| Crystal | Symmetry | Case | Functional | Remark | Result | lab value |
|---|---|---|---|---|---|---|
| tetragonal ZnAg5Mg4 | P4/mmm, No. 123 | - | PBEsol | without LO-TO splitting | ω_max(Γ) 249 cm-1 | - |
| rhombohedral ZrCaP2 | R-3m, No. 166 | substitutional Ti on the Zr site, 1 in 7 | r²SCAN | - | electronic DOS in a window of about ±0.4 eV centered on the Fermi energy 0.146 states/eV per atom | - |
| monoclinic GaY4TeSe2 | P2/m, No. 10 | substitutional Al on the Ga site, 1 in 4 | r²SCAN | - | electronic DOS in a window of about ±0.4 eV centered on the Fermi energy 0.360 states/eV per atom | - |
| trigonal SnSi5 | P3m1, No. 156 | - | LDA | - | electronic DOS in a window of about ±0.4 eV centered on the Fermi energy 0.097 states/eV per atom | - |
| TiNb3Ga2 | - | (010) film, about 13 Å thick (on the ordered crystal's own axes), with In for the outermost Ga | HSE06 | - | electronic DOS in a window of about ±0.2 eV centered on the Fermi energy 0.658 states/eV per atom | - |
| monoclinic Pt3TiSe8 | P2/m, No. 10 | - | r2SCAN+rVV10 | doubtful: it includes the strain energy of another functional's geometry | formation energy from the elements -0.62 eV/atom | - |
| monoclinic TlHg2CsTe2Se2 | C2, No. 5 | - | HSE06 | doubtful: it includes the strain energy of another functional's geometry | formation energy referenced to the I222 phases of CsHg2TlTe4 and CsHg2TlSe4 5.222 meV/atom | - |
| rhombohedral GaCuPd2Sc4 | R-3m, No. 166 | substitutional Ge on the Ga site, 1 in 4 | HSE06 | - | electronic DOS in a window of about ±0.4 eV centered on the Fermi energy 0.493 states/eV per atom | - |
| cubic Rh3Cr | Pm-3m, No. 221 | (111) facet, 4.3 Å film | LDA (VWN) | doubtful | electronic DOS in a window of about ±0.2 eV centered on the Fermi energy 1.651 states/eV per atom | - |
| tetragonal Al5W2 | P4/mbm, No. 127 | (100) facet, 18.2 Å film | HSE06 | - | E_vac − EF 4.65 eV | - |
| tetragonal VNbO5 | P4/nmm, No. 129 | neutral vanadium-site vacancy, 28-atom cell | N12-SX | - | calculated maximum gap around the Fermi energy 0.849 eV; calculated occupied-unoccupied gap 0.849 eV; M_tot per cell 5 Bohr magnetons; maximum atom-resolved spin moment 0.985 Bohr magnetons | - |
| Zr4SeS3 | I4mm | - | HSE06 | - | calculated band gap 0.00 eV | - |
| rhombohedral Co4Ir3 | R-3m, No. 166 | (11-20) facet, 6.6 Å film | LDA | - | E_vac − EF 4.47 eV | - |
| Ba3Ir4Ge4 | I-42m | Ru substituting for Ir, 1 in 12 | LDA | doubtful: it includes the strain energy of another functional's geometry | substitutional energy 0.52 eV | - |
| trigonal TaZrHfS6 | P312, No. 149 | - | TM | - | electronic DOS in a window of about ±0.2 eV centered on the Fermi energy 0.404 states/eV per atom | - |
| tetragonal Zn4Rh5Mg | P4/mmm, No. 123 | (110) facet, 8.5 Å film | HISS | doubtful: it includes the strain energy of another functional's geometry | E_surf 1.83 J m⁻² | - |
| YCoIn5 | P4/mmm | - | r²SCAN | - | unit cell dimension a 4.546 Å; length of lattice vector c 7.450 Å | a = 4.551, c = 7.433 Å |
| hexagonal Cu2Pd6Ge | P-62m, No. 189 | - | MACE-MPA-0 (machine-learned potential) | without LO-TO splitting | ω_max(Γ) 208 cm-1 | - |
| tetragonal NiLaSrO4 | I4mm, No. 107 | substitutional Cd on the Ni site, 1 in 5 | r2SCAN+rVV10 | doubtful: it includes the strain energy of another functional's geometry | substitutional energy 1.56 eV | - |
| orthorhombic PdZr2Si2 | Immm, No. 71 | (100) facet, 5.7 Å film | HSE06 | - | electronic DOS in a window of about ±0.2 eV centered on the Fermi energy 0.451 states/eV per atom | - |
| W2MoSiC4 | P3m1 | neutral C vacancy (next to 3 Mo and 1 W), 32-atom cell | r²SCAN | - | average outward displacement of the defect's nearest neighbors -0.269 Å; maximum host-atom displacement 0.301 Å | - |
| tetragonal ZnRh4Hf5 | P4/mmm, No. 123 | (101) facet, 12.9 Å film | r²SCAN | - | E_surf 2.28 J m⁻² | - |
| ZrSSe | Pm | Nb substituting for Zr (next to 4 S and 2 Se), 1 in 8 | BEEF-vdW | doubtful | M_tot per cell 0.997 Bohr magnetons; maximum atom-resolved spin moment 0.559 Bohr magnetons | - |
| Hf2Zr2Co2In5 | P2/m | neutral Zr-on-Co antisite, 33-atom cell | HSE06 | - | electronic DOS in a window of about ±0.4 eV centered on the Fermi energy 0.419 states/eV per atom | - |
| monoclinic TaCuSrS4 | P21/m, No. 11 | substitutional Mg on the Cu site, 1 in 4 | r²SCAN | - | substitutional energy -0.44 eV | - |
| hexagonal NiLaP | P63/mmc, No. 194 | substitutional Se on the P site, 1 in 12 | HSE06 | - | electronic DOS in a window of about ±0.4 eV centered on the Fermi energy 0.343 states/eV per atom | - |
| trigonal TaHf2S2Se4 | P3m1, No. 156 | neutral S-site vacancy (next to 3 Ta), 36-atom cell | HSE06+D3(BJ) | - | electronic DOS in a window of about ±0.4 eV centered on the Fermi energy 0.116 states/eV per atom | - |
| triclinic In2Sr8P | P-1, No. 2 | neutral Sr-site vacancy (8-fold site), 33-atom cell, from the pure elements | r²SCAN | - | formation enthalpy 1.24 eV | - |
| La2Rh4ZnGe3 | C222 | Si substituting for Ge (4-fold site), 1 in 9 | PBEsol | - | substitutional energy -0.31 eV | - |
| tetragonal CaBaTe4 | P4/nbm, No. 125 | (100) facet, 13.8 Å film | LDA | doubtful: it includes the strain energy of another functional's geometry | E_surf 0.58 J m⁻² | - |
| orthorhombic In5P2AsSb2 | Imm2, No. 44 | (100) facet, 4.4 Å film | SG4 | - | ionisation energy 4.99 eV | - |
| trigonal Cd8Se5Te3 | P3m1, No. 156 | neutral Se-site vacancy (site 3 of 5), 48-atom cell, from the pure elements | MACE-MPA-0+D3(BJ) (machine-learned potential) | - | formation enthalpy 2.68 eV | - |